{"formula": "MgTlH3", "sg": "Pm-3m", "case": "+2% biaxial strain in the (110) plane", "xc": "DFT-PBE", "remark": "without LO-TO splitting", "highest phonon wavenumber at q = 0 (without LO–TO splitting) [cm⁻¹]": 1082}
{"formula": "platinum bismuth telluride Pt8Bi2Te", "sg": "P4/mmm, no. 123", "xc": "SevenNet-0 (machine-learned potential)", "remark": "without LO-TO splitting", "highest phonon wavenumber at q = 0 (without LO–TO splitting) [cm⁻¹]": 156}
{"formula": "GaBP2", "sg": "P3m1, no. 156", "xc": "SevenNet-0 (machine-learned potential)", "remark": "without LO-TO splitting", "highest phonon wavenumber at q = 0 (without LO–TO splitting) [cm⁻¹]": 600}
{"formula": "HfO2", "sg": "P42/nmc", "case": "+1% biaxial strain in the (001) plane", "observed": "unstrained HfO2 (monoclinic, P21/c): highest zone-centre phonon = 774 cm⁻¹ (highest Raman-active mode, Raman spectroscopy)", "xc": "DFT-PBEsol", "remark": "without LO-TO splitting", "highest phonon wavenumber at q = 0 (without LO–TO splitting) [cm⁻¹]": 657}
{"formula": "PbFCl-type ZrOS", "case": "(001) in-plane biaxial strain of +1%", "xc": "DFT-PBE", "remark": "without LO-TO splitting", "highest phonon wavenumber at q = 0 (without LO–TO splitting) [cm⁻¹]": 536}
{"formula": "vanadium zirconium niobium silicide VZr2NbSi4", "sg": "Pmmm, no. 47", "xc": "DFT-PBE", "remark": "without LO-TO splitting", "highest phonon wavenumber at q = 0 (without LO–TO splitting) [cm⁻¹]": 371}
{"formula": "zirconium sulfide ZrS2", "case": "isolated sheet, in-plane strain: +1%, biaxial", "xc": "DFT-PBE", "remark": "without LO-TO splitting", "highest phonon wavenumber at q = 0 (without LO–TO splitting) [cm⁻¹]": 326}
{"formula": "MoSi2-type Ni2Ta", "xc": "EAM (force field)", "remark": "doubtful: it relaxed to a cell whose proportions differ from the given one's by over 8%; without LO-TO splitting", "highest phonon wavenumber at q = 0 (without LO–TO splitting) [cm⁻¹]": 245}
{"formula": "magnesium mercury zinc oxide Mg2HgZnO4", "sg": "P4mm, no. 99", "xc": "MACE-MPA-0 (machine-learned potential)", "remark": "without LO-TO splitting", "highest phonon wavenumber at q = 0 (without LO–TO splitting) [cm⁻¹]": 524}
{"formula": "wurtzite GaSb", "sg": "P6_3mc, no. 186", "case": "(10-10) in-plane biaxial strain of -1%", "observed": "unstrained GaSb (zinc blende, F-43m): highest zone-centre phonon = 225.6 cm⁻¹ (Raman scattering)", "xc": "DFT-PBEsol", "remark": "without LO-TO splitting", "highest phonon wavenumber at q = 0 (without LO–TO splitting) [cm⁻¹]": 226}
{"formula": "Ti2N2ClBr", "sg": "Pmm2, no. 25", "case": "(001) in-plane biaxial strain of +0.75%", "xc": "PBE+D3(BJ)", "remark": "without LO-TO splitting", "highest phonon wavenumber at q = 0 (without LO–TO splitting) [cm⁻¹]": 628}
{"formula": "WV2CN2", "sg": "Pm, no. 6", "xc": "SevenNet-l3i5 (machine-learned potential)", "remark": "without LO-TO splitting", "highest phonon wavenumber at q = 0 (without LO–TO splitting) [cm⁻¹]": 725}
{"formula": "tungsten nitride WN2", "sg": "P6_3/mmc, no. 194", "case": "under uniaxial strain of -1.2% in the [0001] direction", "xc": "DFT-PBE", "remark": "without LO-TO splitting", "highest phonon wavenumber at q = 0 (without LO–TO splitting) [cm⁻¹]": 1137}
{"formula": "gold antimonide AuSb2", "sg": "Fm-3m, no. 225", "xc": "BLYP", "remark": "without LO-TO splitting", "highest phonon wavenumber at q = 0 (without LO–TO splitting) [cm⁻¹]": 81}
{"formula": "Fe4WTeO12", "sg": "Cmmm", "xc": "PET-OMat-S (machine-learned potential)", "remark": "without LO-TO splitting", "highest phonon wavenumber at q = 0 (without LO–TO splitting) [cm⁻¹]": 814}
{"formula": "α-Sc", "case": "(10-10) in-plane biaxial strain of +1.5%", "observed": "unstrained Sc (P63/mmc): highest zone-centre phonon = 230.5 cm⁻¹ (inelastic neutron scattering)", "xc": "DFT-PBEsol", "remark": "without LO-TO splitting", "highest phonon wavenumber at q = 0 (without LO–TO splitting) [cm⁻¹]": 222}
{"formula": "Ni4HCl", "sg": "P2/m, no. 10", "xc": "PET-OMat-S (machine-learned potential)", "remark": "without LO-TO splitting", "highest phonon wavenumber at q = 0 (without LO–TO splitting) [cm⁻¹]": 839}
{"formula": "K3NaPb8", "sg": "P3m1", "xc": "PET-OMat-S (machine-learned potential)", "remark": "without LO-TO splitting", "highest phonon wavenumber at q = 0 (without LO–TO splitting) [cm⁻¹]": 104}
{"formula": "Cd2Mg2Se3Te", "sg": "P3m1, no. 156", "xc": "SevenNet-0 (machine-learned potential)", "remark": "without LO-TO splitting", "highest phonon wavenumber at q = 0 (without LO–TO splitting) [cm⁻¹]": 283}
{"formula": "AuSbSe2", "sg": "P3m1, no. 156", "xc": "PET-OMAD-S (machine-learned potential)", "remark": "without LO-TO splitting", "highest phonon wavenumber at q = 0 (without LO–TO splitting) [cm⁻¹]": 200}
{"formula": "Zn3S2Te", "sg": "P3m1, no. 156", "xc": "DFT-r2SCAN", "remark": "without LO-TO splitting", "highest phonon wavenumber at q = 0 (without LO–TO splitting) [cm⁻¹]": 331}
{"formula": "HgZnTe2", "sg": "R3m", "case": "-1.2% biaxial strain in the (0001) plane", "xc": "Stillinger-Weber (force field)", "remark": "without LO-TO splitting", "highest phonon wavenumber at q = 0 (without LO–TO splitting) [cm⁻¹]": 268}
{"formula": "indium aluminum antimonide InAlSb2", "sg": "R3m, no. 160", "case": "+6.75% shear, axes [11-20] and [0001]", "xc": "PET-OMat-S (machine-learned potential)", "remark": "without LO-TO splitting", "highest phonon wavenumber at q = 0 (without LO–TO splitting) [cm⁻¹]": 293}
{"formula": "tin silicide SnSi3", "sg": "P3m1, no. 156", "xc": "DFT-PBEsol", "remark": "without LO-TO splitting", "highest phonon wavenumber at q = 0 (without LO–TO splitting) [cm⁻¹]": 471}
{"formula": "CsCl-type AuLi", "sg": "Pm-3m", "xc": "DFT-PBEsol", "remark": "without LO-TO splitting", "highest phonon wavenumber at q = 0 (without LO–TO splitting) [cm⁻¹]": 354}
{"formula": "NiClI", "sg": "R3m, no. 160", "case": "1 GPa", "xc": "DFT (LDA)", "remark": "without LO-TO splitting", "highest phonon wavenumber at q = 0 (without LO–TO splitting) [cm⁻¹]": 237}
{"formula": "barium hafnium selenide BaHfSe2", "sg": "R3m, no. 160", "xc": "MACE-MPA-0 (machine-learned potential)", "remark": "without LO-TO splitting", "highest phonon wavenumber at q = 0 (without LO–TO splitting) [cm⁻¹]": 184}
{"formula": "Na3Cl2Br", "sg": "P-6m2, no. 187", "case": "(0001) in-plane biaxial strain of -3%", "xc": "DFT-PBEsol", "remark": "without LO-TO splitting", "highest phonon wavenumber at q = 0 (without LO–TO splitting) [cm⁻¹]": 253}
{"formula": "zinc-blende AlP", "case": "(110) in-plane biaxial strain of -2.4%", "observed": "unstrained AlP (zincblende, F-43m): zone-centre TO phonon = 54.5 meV", "xc": "DFT-PBE", "remark": "without LO-TO splitting", "highest phonon wavenumber at q = 0 (without LO–TO splitting) [cm⁻¹]": 449}
{"formula": "AlGaNP", "sg": "R3m, no. 160", "case": "10 GPa", "xc": "PET-MAD-S 1.6 (machine-learned potential)", "remark": "without LO-TO splitting", "highest phonon wavenumber at q = 0 (without LO–TO splitting) [cm⁻¹]": 741}
{"formula": "titanium silicide TiSi", "sg": "Cmmm, no. 65", "case": "under uniaxial strain of -3.6% in the [001] direction", "xc": "DFT-PBEsol", "remark": "without LO-TO splitting", "highest phonon wavenumber at q = 0 (without LO–TO splitting) [cm⁻¹]": 386}
{"formula": "Zn4S3Se", "sg": "P3m1, no. 156", "xc": "DFT-PBEsol", "remark": "without LO-TO splitting", "highest phonon wavenumber at q = 0 (without LO–TO splitting) [cm⁻¹]": 334}